Computed values

MnIrBr6 [R-3] by HISS -> maximum spin magnetic moment on a single atom 4.708 μB
Pd5Ni [P4/mmm] by HISS -> net spin moment 0.52 Bohr magnetons per atom
FrAuS [Cmcm] by r²SCAN -> theoretical E_gap 2.05 eV
Y4HfRu [P4/mmm] by TM -> V/N 26.4 Å³ per atom
Sn2BiSbSe5 [R3m] by BEEF-vdW -> E_f -0.36 eV atom⁻¹
HfZrPd4 [F-43m] by vdW-DF -> density of states within about 0.2 eV of the Fermi energy 1.087 states/eV per atom
Ni4Zn3Al [I4/mmm] by HSE -> density of states within about 0.2 eV of the Fermi energy 0.272 states/eV per atom
ScInAl2N4 [P-4m2], at 15 GPa by GGA-PBEsol (remark: without LO-TO splitting) -> highest phonon wavenumber at q = 0 (without LO–TO splitting) 795 cm⁻¹
Ge2STe3 [Cm] by r²SCAN+D3(BJ) (remark: without LO-TO splitting) -> highest phonon wavenumber at q = 0 (without LO–TO splitting) 383 cm⁻¹
rhombohedral germanium(II) telluride, uniaxially strained by +2% along [11-20] by r²SCAN -> energy relative to the unstrained structure 2.229 meV atom⁻¹, uniaxial stress (tension positive) 1.346 GPa
MoPt2Al [P4/mmm] by SCAN (remark: doubtful: it includes the strain energy of another functional's geometry) -> E_f -0.77 eV atom⁻¹
TiFeNiAl [F-43m], +3% (001) biaxial strain by LAK -> density of states within about 0.2 eV of the Fermi energy 0.361 states/eV per atom, average Fermi velocity 3.540 10⁵ m/s, DOS spin polarization near EF 82.64 %, maximum spin magnetic moment on a single atom 1.395 μB
MgTi2Rh3 [P4/mmm] by HISS -> V/N 14.6 Å³ per atom
SrErAu2Ga2 [P-3m1] by GGA-PBEsol -> density of states within about 0.2 eV of the Fermi energy 1.442 states/eV per atom, DOS spin polarization near EF -60.60 %, maximum spin magnetic moment on a single atom 2.547 μB
Cd5SSe2Te2 [R3m] by GGA-PBEsol -> ΘD (elastic) 223.2 K
Sc4Ga3N7 [Immm] by PET-OMat-S+D3(BJ) (machine-learned potential) -> isotropic shear modulus μ (Hill approximation) 110.3 GPa, E_VRH 281.1 GPa, Poisson's ratio νH in the Hill approximation 0.274, longitudinal acoustic velocity (polycrystalline average) 8.047 km/s, isotropic aggregate VS 4.493 km/s, ΘD (elastic) 678.6 K
CsY2TlSe4 [P-6m2], +1% uniaxial strain along [0001] by PET-MAD-S 1.6 (machine-learned potential) -> energy relative to the unstrained structure 0.570 meV atom⁻¹, uniaxial stress (tension positive) 0.591 GPa
GaAl2B2N5 [Imm2] by HSE06+BSE -> n_BSE(589 nm) 2.206
MgHg3S2Te2 [R3m], under biaxial strain of +2% in the (0001) plane, other dimensions fixed by MACE-MPA-0 (machine-learned potential) -> frequency of the lowest Γ-point optical mode (negative values denote imaginary frequencies) 21.07 cm⁻¹
dilithium oxide (Li2O) [P42/mnm], +1% (001) biaxial strain by rigid-ion Morse (force field) -> V/N 10.1 Å³ per atom [observed: unstrained Li2O (Fm-3m): volume = 8.19 Å³/atom (diffraction)]
GeSi5C2 [Amm2] by HSE -> frequency of the lowest Γ-point optical mode (negative values denote imaginary frequencies) 89.76 cm⁻¹
niobia (Nb2O5) [Pmmn] by rVV10 -> E_f -2.84 eV atom⁻¹ [observed: Nb2O5 (phase not stated): formation enthalpy = -1899.5 kJ/mol, or -2.8125 eV/atom (powder, 298.15 K)]
GeBi2Te4 [R-3m], uniaxially strained by -1.2% along [1-100] by r²SCAN+rVV10 -> theoretical E_gap 0.80 eV [observed: unstrained GeBi2Te4 (R-3m): band gap = 0.18 eV]
Ga3B2As5 [I-4m2], on the lattice of Al3B2As5 by r²SCAN+rVV10 -> theoretical E_gap 0.47 eV
Y2Ir2Ga [Immm] by HSE -> E_f -1.00 eV atom⁻¹
Al3GaO4 [P1], ε = +2.4% along [001], all other strain components zero by r²SCAN (remark: without LO-TO splitting) -> highest phonon wavenumber at q = 0 (without LO–TO splitting) 725 cm⁻¹
Ta2VMo3 [P4/mmm], using the Ta2NbMo3 cell parameters by GGA-PBEsol -> density of states within about 0.2 eV of the Fermi energy 0.755 states/eV per atom, Drude ħω_p (rms average over x, y and z) 7.407 eV, Drude plasma frequency for light polarized in the basal plane 7.619 eV, ħω_p,c 6.962 eV, bulk resistivity × MFP, directional mean 6.982 10⁻¹⁶ Ω m², (ρλ)_ab 6.640 10⁻¹⁶ Ω m²
BaCoS2O8 [C2/m] by r²SCAN (remark: doubtful) -> hole effective mass mh* harmonically averaged over directions 6.896 m₀
NaKTa2S4 [P-3m1] by PET-MAD-S 1.6 (machine-learned potential) -> single-crystal elastic constant C44 43.92 GPa, Poisson's ratio νH in the Hill approximation 0.237, longitudinal acoustic velocity (polycrystalline average) 4.824 km/s, isotropic aggregate VS 2.831 km/s, ΘD (elastic) 351.0 K
Y2ScInN4 [Cmmm], uniaxially strained by -1% along [010] by RS-DDH -> theoretical smallest direct gap 1.588 eV
AgCu6Ge [P-6m2] by MACE-MPA-0 (machine-learned potential) -> frequency of the lowest Γ-point optical mode (negative values denote imaginary frequencies) 82.21 cm⁻¹
Ca3SbIBr2 [P4/mmm] by B1WC -> theoretical smallest direct gap 2.204 eV